DFT results

| Crystal | Space group | Case | Functional | Average volume per atom [Å³/atom] | experiment |
|---|---|---|---|---|---|
| Nb | - | biaxially strained by -0.75% in the (001) plane | GFN1-xTB (tight binding) | 18.9 | unstrained Nb (Im-3m): volume = 17.98 Å³/atom (diffraction) |
| Sr2MgWO6 | I4/m | -1% uniaxial strain along [001] | SevenNet-l3i5 (machine-learned potential) | 12.9 | - |
| MgLu$_{2}$O$_{4}$ | I4/mmm, no. 139 | P = 3 GPa | MACE-MPA-0+D3(BJ) (machine-learned potential) | 11.0 | - |
| CuAu-ordered Ga$_{2}$SbAs | - | biaxially strained by +0.5% in the (001) plane | r²SCAN+SOC | 25.9 | - |
| CuBiSeCl$_{2}$ | Cmcm, no. 63 | biaxially strained by +0.8% in the (001) plane | rev-vdW-DF2 | 23.2 | - |
| Cs$_{2}$GeCl$_{6}$ | Fm$\bar{3}$m, no. 225 | - | DFT (PBE) | 32.0 | volume = 29.56 Å³/atom (diffraction) |
| rutile SnO$_{2}$ | P4$_{2}$/mnm, no. 136 | P = 4 GPa | DFT (PBE) | 12.6 | SnO2 (P42/mnm) at ambient pressure: volume = 11.91 Å³/atom (diffraction) |
| Cd$_{4}$HgSSe$_{4}$ | R3m, no. 160 | P = 4 GPa | MACE-MPA-0 (machine-learned potential) | 27.3 | - |
| Al$_{5}$P$_{3}$As$_{2}$ | I$\bar{4}$m2, no. 119 | biaxially strained by -0.75% in the (110) plane | rSCAN | 21.2 | - |
| rocksalt LaTe | Fm$\bar{3}$m, no. 225 | biaxially strained by -0.75% in the (110) plane | WC | 32.8 | unstrained LaTe (Fm-3m): volume = 32.91 Å³/atom (diffraction) |
| Ba$_{3}$Ti$_{2}$SnO$_{9}$ | Cmmm, no. 65 | - | r²SCAN+D3(BJ)-ATM | 13.1 | - |
| SiSn | R$\bar{3}$m, no. 166 | - | GFN1-xTB (tight binding) | 27.4 | - |